First-principles data

Compound & Space group & System & Method & Remark & Result & measured \\
\hline
rhombohedral lanthanum ferrite & - & - & LAK & doubtful: it includes the strain energy of another functional's geometry & formation energy from the elements -2.87 eV/atom & LaFeO3 (Pnma): formation enthalpy = -1351 kJ/mol, or -2.801 eV/atom (compiled experimental thermochemistry) \\
SrGa$_{2}$H$_{2}$ & #164 & - & DFT-PBEsol & doubtful & c-axis unscreened plasma energy 1.556 eV; ρλ along the c-axis 114.5 10⁻¹⁶ Ω m² & - \\
MgHgO2 & Pmmn & - & DFT-HSE06 & - & calculated smallest direct gap 0.932 eV & - \\
PdRh$_{2}$Zn & #119 & - & DFT-PBEsol & - & formation energy from the elements -0.17 eV/atom & - \\
Rh$_{5}$Sn & #155 & - & DFT-r2SCAN & - & formation energy from the elements -0.11 eV/atom & - \\
Ba$_{2}$Au$_{2}$Sn & #71 & (100) in-plane biaxial strain of +1.5% & AM05 & - & DOS within ~0.2 eV of E$_{F}$ 0.360 states/eV per atom & - \\
WTiS$_{2}$Se$_{2}$ & #187 & - & SCAN & doubtful: it includes the strain energy of another functional's geometry & formation energy from the elements -0.92 eV/atom & - \\
Al4S4TeSe & Cm & - & HISS & - & calculated band gap E$_{g}$ 1.87 eV & - \\